Simulation summary

rock-salt ZrC [Fm-3m], -2% uniaxial strain along [111] / CHGNet 0.3.0 (machine-learned potential) / mean atomic volume: 13 Å³/atom; vs lab value: unstrained ZrC (Fm-3m): volume 12.98 Å³/atom (298 K, diffraction)
In5NP4 [R3m] / GFN1-xTB (tight binding) / mean atomic volume: 25 Å³/atom